1. SnGeSiN$_4$ (Cm, #8): HSE06@PBE computed largest eigenvalue gap in the neighborhood of the Fermi level 2.135 eV, computed HOMO-LUMO gap 2.135 eV
2. Ga$_2$AlInO$_6$ (gallium aluminum indium oxide) (R3, #146): GLLB-SC computed largest eigenvalue gap in the neighborhood of the Fermi level 4.489 eV, computed HOMO-LUMO gap 4.489 eV
3. SnGe$_3$SSe$_3$ (Pm, #6): LDA computed largest eigenvalue gap in the neighborhood of the Fermi level 0.682 eV, computed HOMO-LUMO gap 0.682 eV
4. MgZn$_4$O$_5$ (magnesium zinc oxide) (R3m, #160), neutral O vacancy (V$_{O}$) (site 1 of 5), 30-atom simulation cell: optB88-vdW computed largest eigenvalue gap in the neighborhood of the Fermi level 0.778 eV, computed HOMO-LUMO gap 0.778 eV; vs lab value: Mg0.2Zn0.8O (wurtzite, P63mc): band gap = 3.58 eV (film, 300 K, UV-Vis transmittance and reflectance)
5. GaAl7P8 (R3m), neutral P vacancy (site 8 of 8), 48-atom cell: PBEsol (remark: doubtful: the moment doesn't fit the electron count, so bands are partly filled on this k-mesh) computed largest eigenvalue gap in the neighborhood of the Fermi level 0.758 eV, computed HOMO-LUMO gap 0.000 eV
6. monoclinic HfO$_2$, Cu atom occupying a Hf lattice site (Cu$_{Hf}$), 25% Cu substitution: PBEsol0 computed largest eigenvalue gap in the neighborhood of the Fermi level 3.914 eV, computed HOMO-LUMO gap 1.885 eV, total magnetic moment per cell 1 μB, maximum site-projected spin moment 0.371 μB; vs lab value: undoped HfO2 (monoclinic, P21/c): band gap = 5.8 eV
7. spinel Zn$_2$SnO$_4$: PBE (remark: doubtful) computed largest eigenvalue gap in the neighborhood of the Fermi level 0.920 eV
8. MgSn$_2$O$_4$ (magnesium tin oxide) (Imma, #74), neutral O vacancy (V$_{O}$) (3-fold site), 28-atom simulation cell: HSE06@PBE computed largest eigenvalue gap in the neighborhood of the Fermi level 1.260 eV, computed HOMO-LUMO gap 1.260 eV
9. Pb$_2$ZrTiO$_6$ (lead zirconium titanium oxide) (Pmm2, #25), Bi atom occupying a Pb lattice site (Bi$_{Pb}$), 25% Bi substitution: HSE06 computed largest eigenvalue gap in the neighborhood of the Fermi level 2.660 eV, computed HOMO-LUMO gap 0.403 eV, total magnetic moment per cell 0.998 μB, maximum site-projected spin moment 0.472 μB
10. Cd$_6$SSe$_4$Te (P3m1, #156), neutral Cd vacancy (V$_{Cd}$) (site 6 of 6), 36-atom simulation cell: HSE06 (remark: doubtful: the moment doesn't fit the electron count, so bands are partly filled on this k-mesh) computed largest eigenvalue gap in the neighborhood of the Fermi level 1.151 eV, computed HOMO-LUMO gap 0.000 eV, total magnetic moment per cell 1 μB, maximum site-projected spin moment 0.230 μB
11. Sc$_2$InAlN$_4$ (scandium indium aluminum nitride) (P2/m, #10), Sn atom occupying an In lattice site (Sn$_{In}$), site fraction 1/4: PBEsol computed largest eigenvalue gap in the neighborhood of the Fermi level 1.363 eV, computed HOMO-LUMO gap 0.000 eV
12. MgZn$_3$O$_4$ (magnesium zinc oxide) (Pm$\bar{3}$m, #221), neutral O vacancy (V$_{O}$) (next to 6 Zn), 32-atom simulation cell: rev-vdW-DF2 computed largest eigenvalue gap in the neighborhood of the Fermi level 1.542 eV, computed HOMO-LUMO gap 1.542 eV; vs lab value: MgZn3O4 (alloy, P63mc): band gap = 3.83 eV (film, optical absorption)
13. WMoSeTe$_3$ (P3m1, #156), I atom occupying a Te lattice site (I$_{Te}$) (site 2 of 3), site fraction 1/12: LDA computed largest eigenvalue gap in the neighborhood of the Fermi level 0.355 eV, computed HOMO-LUMO gap 0.000 eV
14. Ge2SiN4 (P21/m), neutral Si interstitial, 28-atom cell: HSE06 (remark: doubtful) computed largest eigenvalue gap in the neighborhood of the Fermi level 1.765 eV
15. In$_2$TeSe (P1, #1), neutral Te vacancy (V$_{Te}$) (site 1 of 4), 32-atom simulation cell: PBE0@PBE computed largest eigenvalue gap in the neighborhood of the Fermi level 1.641 eV, computed HOMO-LUMO gap 1.641 eV
16. WMoSe2S2 (P3m1), As substituting for Se (next to 3 W), 1 in 8: PBE computed largest eigenvalue gap in the neighborhood of the Fermi level 0.473 eV, computed HOMO-LUMO gap 0.000 eV; vs lab value: WMoSe2S2 (alloy, P63/mmc): optical gap = 1.74 eV (nanostructure, UV-Vis absorbance)
17. spinel ZnGa$_2$O$_4$, neutral Zn vacancy (V$_{Zn}$), 28-atom simulation cell: HSE06 computed largest eigenvalue gap in the neighborhood of the Fermi level 2.251 eV, computed HOMO-LUMO gap 1.372 eV, total magnetic moment per cell 2 μB, maximum site-projected spin moment 0.440 μB
18. potassium hexafluorobismuthate (Ia3̄): PBE0@PBE (remark: doubtful) computed largest eigenvalue gap in the neighborhood of the Fermi level 5.779 eV
19. 6H-SiC: PBE computed largest eigenvalue gap in the neighborhood of the Fermi level 2.059 eV, computed HOMO-LUMO gap 2.059 eV; vs lab value: band gap = 2.86 eV (6H, 300 K)
20. Rb$_3$Cl$_2$Br (P$\bar{6}$m2, #187), Se atom occupying a Br lattice site (Se$_{Br}$), site fraction 1/4: PBE computed largest eigenvalue gap in the neighborhood of the Fermi level 3.019 eV, computed HOMO-LUMO gap 0.000 eV
21. Mg$_3$SSe$_2$ (P$\bar{3}$m1, #164): r²SCAN+D4 computed largest eigenvalue gap in the neighborhood of the Fermi level 2.566 eV, computed HOMO-LUMO gap 2.566 eV
22. K$_3$ClI$_2$ (C2/m, #12), neutral I vacancy (V$_{I}$), 24-atom supercell, +2.4% in-plane biaxial strain, (11$\bar{2}$0)-oriented in the ordered crystal's frame: r²SCAN computed largest eigenvalue gap in the neighborhood of the Fermi level 3.266 eV, computed HOMO-LUMO gap 0.217 eV
23. wurtzite AlAs (P6$_3$mc, #186): PBE0 computed largest eigenvalue gap in the neighborhood of the Fermi level 3.208 eV, computed HOMO-LUMO gap 3.208 eV; vs lab value: AlAs (zincblende, F-43m): band gap = 2.15 eV (298 K)
24. GeSi3 (P3m1): PBEsol computed largest eigenvalue gap in the neighborhood of the Fermi level 0.420 eV, computed HOMO-LUMO gap 0.420 eV